Calculated properties

## Cu6Sn5 (C2/c)
vdW-DF-cx results
incompressibility: 92 GPa
experiment: bulk modulus 84.4 GPa (ultrasonic pulse-echo)

## cubic SnNb$_{3}$
revPBE+D3 results
net magnetization: 0.00 μB/atom

## SeCl4 (C2/c)
BEEF-vdW results
lattice parameter a: 17.150 angstrom
b-axis lattice constant: 10.312 angstrom
c-axis length: 15.433 angstrom
lattice parameter β: 116.87 °

## W (Im-3m)
optB88-vdW results
elastic stiffness constant C$_{33}$: 514 GPa
elastic stiffness constant C$_{44}$: 137 GPa
elastic stiffness constant C$_{66}$: 137 GPa
experiment: C44 151.4 GPa (cubic, single crystal, 293 K)

## lacunar spinel Mo$_{4}$GaS$_{8}$ (F$\bar{4}$3m), at the r²SCAN equilibrium geometry
PBEsol with its own U and V results
Mo spin moment: 0.59 Bohr magnetons

## FeOCl (Pmmn)
r2SCAN+D3, Reuss's bound, as under hydrostatic pressure results
incompressibility: 27 GPa
experiment: bulk modulus 45 GPa (FeOCl type, 6 K, XRD equation of state)

## orthorhombic MgBaF$_{4}$ (Cmc2$_{1}$)
optB88-vdW results
average volume per atom: 14.7 Å³/atom
experiment: volume 14.50 Å³/atom (200 K, diffraction)

## TlAsSe2 (P2_1/c), structure from r2SCAN with the rVV10 vdW correction
B3LYP results
remark: it relaxed far from the starting structure
calculated bandgap energy: 1.90 eV

## γ-CuCl
revPBE results
calculated direct gap E$_{g}$^dir: 0.56 eV
experiment: band gap 3.4 eV

## wolframite NbInO$_{4}$
vdW-DF3-opt2 results
calculated direct gap E$_{g}$^dir: 3.35 eV

## As2O5 (P212121)
PBEsol results
lattice parameter a: 4.640 angstrom
b-axis lattice constant: 8.583 angstrom
c-axis length: 8.677 angstrom
experiment: a = 4.626, b = 8.45, c = 8.646 Å (diffraction, on the paper's own axes)

## monoclinic V$_{6}$O$_{13}$ (C2/m)
HSE06 results
average volume per atom: 11.4 Å³/atom
experiment: volume 11.49 Å³/atom (diffraction)